Calculations on the Y-Al compound YAl2 (P6/mmm, No. 191) ((0001)-plane biaxial strain: +2%, cell clamped out of plane) with hybrid DFT (HSE06) (remark: without LO-TO splitting) yield a top zone-centre optical mode of 333 1/cm.

With DFT (PBEsol), we obtain for cotunnite HfO2 (Pnma, No. 62) (-1.2% biaxial strain parallel to (001)) (remark: without LO-TO splitting) a top zone-centre optical mode of 697 1/cm. Experiment gives unstrained HfO2 (P21/c) a highest zone-centre phonon of 773 cm⁻¹ (Raman scattering).